Computed values

Calculations on Na3BiO(OH)4·2H2O (P-1) with r2SCAN+rVV10 yield a volume of 9.5 Å³ per atom. In the lab, Na3BiO(OH)4·2H2O (P-1) shows a volume of 10.13 Å³/atom (diffraction).

With DFT-r2SCAN, we obtain for CuPtRh (P3m1) a volume of 13.7 Å³ per atom.

Calculations on AgCsMnTe₂ (Cmme) with r2SCAN+rVV10 yield a volume of 33.6 Å³ per atom.

Calculations on C₈H₁₀Cd₂N₄O₁₀S (P1̄) with r2SCAN+rVV10 yield a volume of 10.5 Å³ per atom.

With DFT-r2SCAN, we obtain for Ca2LaTaO6 (C2/m) a volume of 14.3 Å³ per atom.

With DFT-r2SCAN, we obtain for Sc3GeN2 (P63/mmc) a volume of 14.0 Å³ per atom.

Calculations on CoO₄Sb (Cmmm) with r2SCAN+U yield a volume of 10.1 Å³ per atom.

Calculations on LaPd2Al (Pnma) with DFT-r2SCAN yield a volume of 20.0 Å³ per atom.

Calculations on Ag₅AuZn₂ (Pbam) with DFT-r2SCAN yield a volume of 16.5 Å³ per atom.

With DFT-r2SCAN, we obtain for Bi₃InZr₅ (P6₃/mcm) a volume of 23.1 Å³ per atom.

With r2SCAN+rVV10, we obtain for GaI₈In₄Tl₃ (R3̄m) a volume of 40.5 Å³ per atom.

Calculations on CrMn2Pt (I4/mmm) with DFT-r2SCAN yield a volume of 14.6 Å³ per atom.

With r2SCAN+U, we obtain for La4MgMn3O12 (P-1) a volume of 11.9 Å³ per atom.

With r2SCAN+rVV10, we obtain for Ba₃CaSr₂Te₆ (C2/m) a volume of 39.1 Å³ per atom.

Calculations on CdF₆MoTl (P3̄1c) with r2SCAN+U yield a volume of 18.8 Å³ per atom.

With DFT-r2SCAN, we obtain for V5Ga (Cmmm) a volume of 13.7 Å³ per atom.

With DFT-r2SCAN, we obtain for Ca2ZnSi (P21/m) a volume of 24.7 Å³ per atom.

With DFT-r2SCAN, we obtain for Ca₃In₄Mg₂ (C2/m) a volume of 26.9 Å³ per atom.

With DFT-r2SCAN, we obtain for W3Fe (Cmmm) a volume of 14.9 Å³ per atom.

With r2SCAN+U, we obtain for K2CdFeO4 (I-4) a volume of 16.1 Å³ per atom.

With r2SCAN+U, we obtain for Br₈Cu₂NaU (P1̄) a volume of 31.4 Å³ per atom.

With DFT-r2SCAN, we obtain for AlAu₁₄Cr (Amm2) a volume of 17.4 Å³ per atom.

With r2SCAN+rVV10, we obtain for C₁₈H₂₈CoN₆O₁₂ (P1̄) a volume of 8.8 Å³ per atom.

Calculations on MgMnP (P4/nmm) with DFT-r2SCAN yield a volume of 15.4 Å³ per atom.

Calculations on HoZn₂ (Imma) with DFT-r2SCAN yield a volume of 19.3 Å³ per atom. In the lab, it shows a volume of 19.97 Å³/atom (diffraction).

Calculations on AuBa₂NNi (P4/mmm) with DFT-r2SCAN yield a volume of 23.6 Å³ per atom.

Calculations on KSrTaS4 (P21/m) with r2SCAN+rVV10 yield a volume of 28.0 Å³ per atom.

With DFT-r2SCAN, we obtain for AlAuNb (I4mm) a volume of 16.6 Å³ per atom.

Calculations on F₆LiMoV (P3̄1c) with r2SCAN+U yield a volume of 11.7 Å³ per atom.

With DFT-r2SCAN, we obtain for PdPtRhTa (I4̄m2) a volume of 15.1 Å³ per atom.

With DFT-r2SCAN, we obtain for La3Au2Si4 (C2/m) a volume of 22.9 Å³ per atom.

With DFT-r2SCAN, we obtain for Sc3Mg3Pt2 (P-62m) a volume of 20.4 Å³ per atom.